Calculated properties

Q: What does HLE17 give for Pb2NbIrO6 [Fm-3m] (constrained to the Ba2NbIrO6 lattice)?
A: The calculated band gap E_g is 1.50 eV.

Q: What does GW (G0W0 from r²SCAN) give for MgMn4Se2Te3 [I-4m2] (in the ferromagnetic phase)?
A: The calculated band gap E_g is 1.61 eV.

Q: What does revM11 give for CO2 [C2/c] (at p = 1.5 GPa)?
A: The calculated band gap E_g is 13.59 eV.

Task: estimate the HSE06+D3(BJ) result for C20H14N2O2 [P-1].
Answer: calculated band gap E_g 2.62 eV

When unstrained Ni3Sn (P63/mmc) is measured, the band gap is 0 eV (metallic, no gap).
Task: estimate the r2SCAN result for Ni3Sn [P63/mmc] (-2% uniaxial strain along [0001]).
Answer: calculated band gap E_g 0.00 eV

Task: estimate the r²SCAN+D3(BJ) result for Ga7AlTe3Se5 [P3m1].
Answer: calculated band gap E_g 0.97 eV

Task: estimate the r2SCAN result for CrTi2HfN4 [R3m] (at 8 GPa).
Answer: calculated band gap E_g 0.00 eV

Q: What does r2SCAN give for CaPbSn2O6 [Fm-3m]?
A: The calculated band gap E_g is 2.40 eV.

Q: What does vdW-DF-cx give for Y4S3O4 [Amm2] (at 1.5 GPa)?
A: The calculated band gap E_g is 2.13 eV.

Q: What does HSE06+D3(BJ) give for 1T-SiTe2 (+3% uniaxial deformation along [11-20])?
A: The calculated band gap E_g is 0.00 eV.

Q: What does HSE06 give for Mg2SbAs3 [Cmc21] (at p = 0.5 GPa)?
A: The calculated band gap E_g is 1.18 eV.

Task: estimate the r²SCAN+SOC result for CeRuSbO [P4/nmm].
Answer: calculated band gap E_g 0.00 eV

Task: estimate the HLE17 result for NaNbS2 [P-6m2] (-1% biaxial strain in the (0001) plane).
Answer: calculated band gap E_g 0.93 eV

Task: estimate the PBEsol result for Hf3TiP4 [P2/c].
Answer: calculated band gap E_g 0.00 eV

Task: estimate the PBEsol result for V7Ni [Im-3m].
Answer: calculated band gap E_g 0.00 eV

Task: estimate the PBEsol result for CrAg2 [Cmcm] (remark: not the ground state).
Answer: calculated band gap E_g 0.00 eV

Task: estimate the HSE06 result for Ag2HfSO6 [R3].
Answer: calculated band gap E_g 2.37 eV

Q: What does PBEsol+SOC give for Fe2Pt5Zn [I4/mmm] (spins ferromagnetic)?
A: The calculated band gap E_g is 0.00 eV.

In experiments on C28H18N2O2 (P21/c), the optical gap is 1.7 eV (film, UV-vis absorption edge).
Task: estimate the PBEsol+D3(BJ) result for C28H18N2O2 [P21/c].
Answer: calculated band gap E_g 0.50 eV

Task: estimate the GW (G0W0 from HSE06) result for InBN2 [P3m1].
Answer: calculated band gap E_g 2.11 eV

Q: What does PBEsol give for Ta2MnIn [P4/mmm] (on the lattice of Hf2MnIn)?
A: The calculated band gap E_g is 0.00 eV.

Experiment gives LuC2 (I4/mmm) a band gap of 0 eV (a metal, no gap).
Q: What does HSE06 give for LuC2 [C2/c]?
A: The calculated band gap E_g is 0.00 eV.

Q: What does HSE06 give for BaMoH6 [R-3m]?
A: The calculated band gap E_g is 0.00 eV.

Q: What does MS0 give for ScBi2SeS3Cl [Cm]?
A: The calculated band gap E_g is 2.10 eV.